Calculated properties

1. SnCu2MgSe4 (I-4): PET-OMAD-S (machine-learned potential) volume 24 Å³ per atom
2. Cu3Ir4Ge2 (P-3m1): DFT-HSE06 volume 13 Å³ per atom
3. YNi (Pm-3m): r²SCAN+rVV10 volume 19 Å³ per atom [expt.: YNi (Pnma): volume = 20.34 Å³/atom (diffraction)]
4. GaYLaSi (Amm2): SCAN volume 25 Å³ per atom
5. ZrTe2S (P21/m): HSE06+D3(BJ) volume 24 Å³ per atom
6. ordered SnS0.4Te0.6 (Cm), -2% isotropic strain within the (001) plane: DFT-PBEsol volume 27 Å³ per atom
7. Al4YSr (F-43m), -1% isotropic strain within the (110) plane: DFT (LDA) volume 20 Å³ per atom
8. AlGaInSb3 (Cc): DFT-PBEsol volume 31 Å³ per atom
9. calcium tin oxide (Imma): rigid-ion Morse (force field) volume 12 Å³ per atom [expt.: CaSnO3 (Pm-3m): volume = 10.97 Å³/atom (diffraction)]
10. sodium bismuth tetrafluoride (P4/mmm): SCAN volume 14 Å³ per atom
11. WAlO4 (C2/m), -0.5% biaxial strain in the (010) plane: DFT-HSE06 volume 10 Å³ per atom [expt.: unstrained WAlO4 (C2/m): volume = 9.78 Å³/atom (diffraction)]
12. ScGeSbTe4 (R3m): rVV10 volume 31 Å³ per atom
13. nickel metasilicate (R-3), -2.25% [0001] uniaxial strain: rigid-ion Morse (force field) volume 9 Å³ per atom
14. NaRbS (P42/mmc): DFT-PBEsol volume 32 Å³ per atom [expt.: NaRbS (P4/nmm): volume = 27.78 Å³/atom (diffraction)]
15. ordered In0.25Ga0.75P0.75Sb0.25 (P3m1): DFT-r2SCAN volume 24 Å³ per atom
16. wolframite-type indium orthovanadate (P2/c), -0.75% isotropic strain within the (100) plane: r²SCAN+SOC volume 11 Å³ per atom [expt.: unstrained InVO4 (Cmcm): volume = 13.53 Å³/atom (diffraction)]